Calculated properties

HfMoN2 in Pnnm, +1% uniaxial strain along [010], other dimensions held; PBEsol; average nearest-neighbor distance 2.226 angstrom; minimum first-shell coordination distance d_min of N 2.224 angstrom; distance from N to its farthest first-shell neighbor 2.237 angstrom
HfZr3C4 in Pm-3m, +2.4% biaxial strain in the (110) plane; PBE; near-Fermi-level density of states (DOS, window half-width ≈ 0.2 eV) 0.144 states/eV per atom
Na₃VO₄ in I4̄2m; r2SCAN; density ρ 2.593 g/cm³; average nearest-neighbor distance 1.933 angstrom; a 4.987 angstrom; c-axis length 9.470 angstrom; avg. NN distance at the Na site (4 neighbors) 2.292 angstrom [measured: Na3VO4 (cubic): density = 2.722 g/cm³]
PtS₂ in P3̄m1, uniaxial strain ∥ [11̄00]: +0.8%; PBE+D3(BJ); lowest zone-center optical phonon frequency (negative if imaginary) 291.0 cm-1
BVCGe in R3m; PBE+D3(BJ); formation energy 0.1 eV atom⁻¹
Na₄SiGeO₆ in Cm, pressure: 6 GPa; PET-OMat-S (machine-learned potential); atomic volume 13 A^3/atom
Mg2SiO4 in Fd-3m, -1.6% uniaxial strain along [110]; rigid-ion Morse (force field); strain energy 2.062 meV atom⁻¹; applied uniaxial stress (σ > 0 for tension) -4.331 GPa
W₃GeSi₅ in Cm; PBE (remark: doubtful: it includes the strain energy of another functional's geometry); formation energy -0.3 eV atom⁻¹
Cu3PAs in Cmme; PET-MAD-S 1.6 (machine-learned potential); compression modulus 100 GPa
NaPdGa6 in P4/mmm; MACE-MPA-0 (machine-learned potential); atomic volume 20 A^3/atom
Hf5ZrN6 in P-3m1; PBE; atomic volume 12 A^3/atom
HfSiC2 in P3m1, P3m1 order with 12% unlike pairs; PBEsol (remark: doubtful: it includes the strain energy of another functional's geometry); total energy with respect to the P3m1 configuration with 25% unlike-atom pairs -31.27 meV atom⁻¹
Sc3GaN4 in C2/m, at 6 GPa; SevenNet-l3i5 (machine-learned potential); atomic volume 11 A^3/atom
ordered Sn₀.₇₅Si₀.₂₅O₂ in Cmmm; PBE; atomic volume 11 A^3/atom
WRuO4 in Pmmm; PBE; atomic volume 11 A^3/atom
stumpflite (PtSb); RPBE; near-Fermi-level density of states (DOS, window half-width ≈ 0.2 eV) 0.496 states/eV per atom; average band velocity magnitude at EF 7.484 10⁵ m/s
KYSi₂O₆ in P4/mmm, pressure: 4 GPa; GLLB-SC; calculated Eg 7.1 eV
MnI₂, isolated sheet; HSE06 (remark: not the ground state); IP 6.3 eV
MoSeTe in R3m, (0001) in-plane biaxial strain of -1%; PET-OMat-S+D3(BJ) (machine-learned potential); atomic volume 22 A^3/atom
γ-Si₃N₄ in Fd3̄m, pressure: 4 GPa; PBE; CBM effective mass 0.38 m₀ [measured: Si3N4 (amorphous): electron mass = 0.5 m_e (film, approximate value)]
ZrS₂, isolated sheet, under an in-plane biaxial strain of +1%; HSE06@PBE; CBM depth below vacuum 4.7 eV
Bi₂O₂Te in I4/mmm, lattice parameters set to Bi₂O₂Se values; PBE (remark: without LO-TO splitting); top zone-centre optical mode 432 cm-1
CdSiCS in P3m1, -0.5% uniaxial strain along [0001]; PBEsol; lowest zone-center optical phonon frequency (negative if imaginary) 78.83 cm-1
ordered GeS₀.₅Se₀.₅ in P2₁/m; rev-vdW-DF2; a 4.353 angstrom; lattice parameter b 3.794 angstrom; c-axis length 10.79 angstrom; density ρ 4.776 g/cm³; average nearest-neighbor distance 2.493 angstrom; ∠(a, c) of the conventional cell 90.50 degrees
MnRh in Pm-3m, +2% biaxial strain in the (001) plane, other dimensions held; PBE; net magnetization 2.0 Bohr magnetons per atom
rutile VO₂ in P4₂/mnm; r2SCAN (remark: doubtful: it includes the strain energy of another functional's geometry); total-energy difference E − E_I4/m -62.18 meV atom⁻¹
InSbTe₃ in Cm, pressure: 1 GPa; PBE+D3(BJ); atomic volume 30 A^3/atom
Sr2ZrRuO6 in I4/m; r2SCAN; a 5.667 angstrom; c-axis length 8.123 angstrom; density ρ 5.901 g/cm³; average nearest-neighbor distance 2.125 angstrom; minimum first-shell coordination distance d_min of O 1.983 angstrom; distance from O to its farthest first-shell neighbor 2.074 angstrom
10H-ZnS, (0001) in-plane biaxial strain of +0.8%; r2SCAN; atomic volume 20 A^3/atom [measured: unstrained ZnS (10-layer polytype, P63mc): volume = 19.76 Å³/atom (diffraction)]
Al2PAs in P3m1, +1% uniaxial strain along [0001]; HSE06@PBE; calculated Eg 1.9 eV
InMnO₃ in P6₃/mmc, (0001) in-plane biaxial strain of -0.8%; PET-OMat-S (machine-learned potential) (remark: not the ground state); atomic volume 12 A^3/atom
ordered Ge₀.₁₂₅Si₀.₈₇₅C in Pm; PET-OMAD-S (machine-learned potential) (remark: without LO-TO splitting); top zone-centre optical mode 892 cm-1